{"formula": "KMgAs", "sg": "P4/nmm", "xc": "WC", "volume [Å³/atom]": 26.4}
{"formula": "CuSbS2", "sg": "R3m", "xc": "PBEsol", "volume [Å³/atom]": 21.2, "observed": "CuSbS2 (Pnma): volume = 20.69 Å³/atom (diffraction)"}
{"formula": "NiPS3", "sg": "C2/m", "case": "biaxially strained by -0.5% in the (001) plane", "xc": "LDA", "volume [Å³/atom]": 16.8}
{"formula": "Ba6ZrSnO2", "sg": "P4/mmm", "xc": "LDA", "volume [Å³/atom]": 30.8}
{"formula": "GeSb2Te4", "sg": "I-4m2", "xc": "PBE", "volume [Å³/atom]": 33.0}
{"formula": "Ca2Ge", "sg": "Fm-3m", "xc": "PBE", "volume [Å³/atom]": 31.3, "observed": "Ca2Ge (P63mc): volume = 31.39 Å³/atom (diffraction)"}
{"formula": "PbMnAs2", "sg": "R3m", "case": "under 4 GPa pressure", "xc": "PET-OMat-S (machine-learned potential)", "volume [Å³/atom]": 23.0}
{"formula": "shandite-type Co3Sn2S2", "xc": "PBE", "volume [Å³/atom]": 15.8, "observed": "volume = 15.54 Å³/atom (diffraction)"}
{"formula": "ordered CdS0.5Se0.5", "sg": "P3m1", "xc": "Stillinger-Weber (force field)", "volume [Å³/atom]": 26.2}
{"formula": "Heusler CuRh2Sn", "sg": "Fm-3m", "xc": "PBE", "volume [Å³/atom]": 15.0, "observed": "volume = 14.51 Å³/atom (diffraction)"}
{"formula": "Ta2RuN3", "sg": "P3", "xc": "MACE-MPA-0 (machine-learned potential)", "volume [Å³/atom]": 11.0}
{"formula": "CeIr5", "sg": "P6/mmm", "case": "at 5 GPa", "xc": "MACE-MPA-0 (machine-learned potential)", "volume [Å³/atom]": 17.4, "observed": "CeIr5 (P6/mmm) at ambient pressure: volume = 17.43 Å³/atom (diffraction)"}
{"formula": "MnZrO3", "sg": "R-3", "xc": "rigid-ion Morse (force field)", "volume [Å³/atom]": 12.7}
{"formula": "ZrN", "sg": "P63/mmc", "xc": "PBEsol", "volume [Å³/atom]": 11.9, "observed": "ZrN (Fm-3m): volume = 11.99 Å³/atom (diffraction)"}
{"formula": "ordered Ta0.5Nb0.5B", "sg": "Amm2", "xc": "PBEsol", "volume [Å³/atom]": 11.1}
{"formula": "Na4SnO4", "sg": "P-1", "case": "ε_[001] = +2%, uniaxial", "xc": "PET-MAD-S 1.6+D3(BJ) (machine-learned potential)", "volume [Å³/atom]": 14.6, "observed": "unstrained Na4SnO4 (P-1): volume = 15.05 Å³/atom (293 K, diffraction)"}
{"formula": "BiSbSeTe2", "sg": "Cm", "xc": "PBEsol", "volume [Å³/atom]": 30.9}
{"formula": "YAlO3", "sg": "R-3", "case": "at 8 GPa", "xc": "PBEsol", "volume [Å³/atom]": 10.8, "observed": "YAlO3 (P63/mmc) at ambient pressure: volume = 12.34 Å³/atom (diffraction)"}
{"formula": "WAl4", "sg": "Cm", "xc": "PBEsol", "volume [Å³/atom]": 15.9}
{"formula": "In2GaAlN4", "sg": "Cm", "case": "biaxially strained by +2.4% in the (001) plane", "xc": "GFN1-xTB (tight binding)", "volume [Å³/atom]": 15.2}
{"formula": "BeSiN2", "sg": "P-6m2", "xc": "PET-MAD-S 1.6 (machine-learned potential)", "volume [Å³/atom]": 9.6, "observed": "BeSiN2 (Pna21): volume = 8.36 Å³/atom (diffraction)"}
{"formula": "FeTaSe4", "sg": "P-6m2", "case": "spins antiparallel between neighbouring (0001) planes", "xc": "rVV10", "volume [Å³/atom]": 21.4}
{"formula": "HfZrCl8", "sg": "P2", "case": "+1.5% biaxial strain in the (001) plane", "xc": "PBE+D3(BJ)", "volume [Å³/atom]": 28.1}
{"formula": "AuCuSn2", "sg": "Pnnm", "case": "ε_[001] = -1%, uniaxial", "xc": "LDA", "volume [Å³/atom]": 19.9}
{"formula": "ScCuMn2S4", "sg": "P4/mmm", "case": "under 2 GPa pressure", "xc": "PBE", "volume [Å³/atom]": 15.7}
{"formula": "ordered IrGe0.5Si0.5", "sg": "Pmn21", "case": "ε_[100] = -3%, uniaxial", "xc": "PET-OMAD-S (machine-learned potential)", "volume [Å³/atom]": 14.6}
{"formula": "In2AlAs2Sb", "sg": "P3m1", "xc": "PBEsol", "volume [Å³/atom]": 28.4}
{"formula": "Na2BaNBr", "sg": "P4/mmm", "xc": "MACE-MPA-0 (machine-learned potential)", "volume [Å³/atom]": 26.6}
{"formula": "Mn4HgPb", "sg": "P-6m2", "case": "biaxially strained by +2.4% in the (10-10) plane", "xc": "PBEsol", "volume [Å³/atom]": 16.8}
{"formula": "MgCdZn8Se10", "sg": "P3m1", "xc": "PBEsol", "volume [Å³/atom]": 23.3}
{"formula": "cubic NbN", "xc": "PBEsol", "volume [Å³/atom]": 10.5, "observed": "volume = 10.52 Å³/atom (diffraction)"}
{"formula": "MgGeN2", "sg": "P3m1", "case": "biaxially strained by +1.6% in the (0001) plane", "xc": "PET-MAD-S 1.6 (machine-learned potential)", "volume [Å³/atom]": 12.3}